First-principles data

[HSE06@PBE] Mg2AsI (space group No. 160), -3% (0001) biaxial strain: calculated band gap = 1.53 eV
[DFT-PBEsol] Pb2ZrTaO6 (space group P4/mmm), at 8 GPa: calculated band gap = 0.00 eV
[RPBE] Cd2BiCl (space group No. 160), at the lattice parameters of Hg2BiCl: calculated band gap = 0.00 eV
[PBE0] WSSe (space group No. 187): calculated band gap = 2.03 eV; vs measured: WSSe (P3m1): optical gap 1.89 eV (film, 1 layer, 4 K, reflectance contrast and photoluminescence)
[PBE0@PBE] beta-silicon nitride (space group No. 176), uniaxially strained by +1% along [0001], zero transverse strain: calculated band gap = 6.21 eV; vs measured: unstrained Si3N4 (amorphous): band gap 5.0 eV (stoichiometric)
[DFT-r2SCAN] VFeN2 (space group No. 115): calculated band gap = 0.00 eV
[AM05] In4HfGeSi2O14 (space group No. 8): calculated band gap = 2.46 eV
[r²SCAN0] GaIn2N3 (space group No. 156): calculated band gap = 1.85 eV
[DFT-PBE] InGaTe2 (space group I222), +2.4% biaxial strain in the (001) plane, other dimensions held: calculated band gap = 0.00 eV
[GW (G0W0 from PBE)] tetragonal rutile tin dioxide, +2% (001) biaxial strain: calculated band gap = 2.24 eV; vs measured: unstrained SnO2 (P42/mnm): band gap 3.5 eV (approximate)
[LDA+U] BaTiV2O8 (space group No. 119), under an applied pressure of 3 GPa: calculated band gap = 1.79 eV
[HSE06@PBE] tetragonal perovskite strontium hafnate, uniaxial [100] strain of +0.75%: calculated band gap = 5.79 eV; vs measured: unstrained SrHfO3 (cubic perovskite, Pm-3m): band gap 6.1 eV
[AM05] ZrTaNb2N4 (space group No. 156): calculated band gap = 0.00 eV
[optB88-vdW] Mg4VN4 (space group No. 215), -1.2% (110) biaxial strain: calculated band gap = 0.00 eV
[DFT-HSE06] Mg3SeTe2 (space group P3m1): calculated band gap = 2.87 eV
[DFT (LDA)] LaCu2 (space group No. 191), -1.5% (11-20) biaxial strain: calculated band gap = 0.00 eV